DFT results

According to optB88-vdW, tetragonal PbH2GeO4 (I-42d) (at 6 GPa) has a volume of 11 Å3/atom.
At the SevenNet-l3i5 (machine-learned potential) level, monoclinic SnSi3O8 (P2/m) shows a volume of 9 Å3/atom.
In experiments on ZrSiO4 (I41/amd) at ambient pressure, the volume is 10.90 Å³/atom (diffraction). According to rigid-ion Morse (force field), ZrSiO4 (Cmmm) (at 6 GPa) has a volume of 10 Å3/atom.
At the PBE level, trigonal AlGaInAs3 (P3m1) shows a volume of 26 Å3/atom.
According to PET-MAD-S 1.6 (machine-learned potential), monoclinic Cd2TeSe (Cm) (uniaxially strained by +3% along [010]) has a volume of 32 Å3/atom.
As measured, TiN (Fm-3m) has a volume of 9.49 Å³/atom (diffraction). According to WC, osbornite (titanium nitride) has a volume of 9 Å3/atom.
At the MACE-MPA-0 (machine-learned potential) level, hexagonal MoZrN2 (P-6m2) shows a volume of 11 Å3/atom.
Experimentally, unstrained WC (P-6m2) has a volume of 10.38 Å³/atom (diffraction). According to PBE, hexagonal tungsten carbide (P6_3mc) ((0001)-plane biaxial strain: +2%) has a volume of 13 Å3/atom.
When Y (P63/mmc) is measured, the volume is 33.01 Å³/atom (diffraction). According to PET-OMat-S (machine-learned potential), alpha-yttrium has a volume of 33 Å3/atom.
According to PBEsol, trigonal Cr2V (P-3m1) has a volume of 12 Å3/atom.
According to PBE, Cr3SiP (Pnma) has a volume of 12 Å3/atom.
According to PBE, orthorhombic Ti2WNbO8 (Imm2) (uniaxially strained by +1% along [010]) has a volume of 11 Å3/atom.
When unstrained LaNbO4 (C2/c) is measured, the volume is 13.95 Å³/atom (diffraction). At the CHGNet 0.3.0 (machine-learned potential) level, fergusonite lanthanum niobate ((001)-plane biaxial strain: +1.5%) shows a volume of 15 Å3/atom.
According to PBE, cubic WNiSr2S6 (Fm-3m) has a volume of 21 Å3/atom.
At the PET-OMat-S (machine-learned potential) level, InAlSb2 (R3m) shows a volume of 33 Å3/atom.
At the MACE-MPA-0 (machine-learned potential) level, monoclinic SnAlCu3Ag3 (Pm) ((001)-plane biaxial strain: +2.4%) shows a volume of 16 Å3/atom.
In the lab, GaSe (P63mc) shows a volume of 24.41 Å³/atom (diffraction). According to r2SCAN+D3(BJ)-ATM, δ-gallium selenide has a volume of 25 Å3/atom.
At the PET-OMAD-S+D3(BJ) (machine-learned potential) level, Ga3P2As (Imm2) (-1.2% uniaxial strain along [001]) shows a volume of 20 Å3/atom.
According to PBEsol, hexagonal Nb2PbBa3O9 (P6_3/mmc) ((0001)-plane biaxial strain: -1%) has a volume of 16 Å3/atom.
When Ag2Se (P212121) is measured, the volume is 19.80 Å³/atom (diffraction). According to PBE+D3(BJ), tetragonal silver selenide (I4/mmm) has a volume of 21 Å3/atom.
According to PBEsol, CuNi2O4 (Fd-3m) (+1.6% biaxial strain in the (001) plane) has a volume of 9 Å3/atom.
In the lab, unstrained GeBr4 (P21/c) shows a volume of 34.68 Å³/atom (93 K, diffraction). At the rev-vdW-DF2 level, beta-germanium tetrabromide ((001)-plane biaxial strain: +4.5%) shows a volume of 37 Å3/atom.
According to PET-OMAD-S (machine-learned potential), GeSi2N4 (Cc) has a volume of 10 Å3/atom.
At the MACE-MPA-0+D3(BJ) (machine-learned potential) level, tetragonal PbZr2SiO8 (I-4) shows a volume of 11 Å3/atom.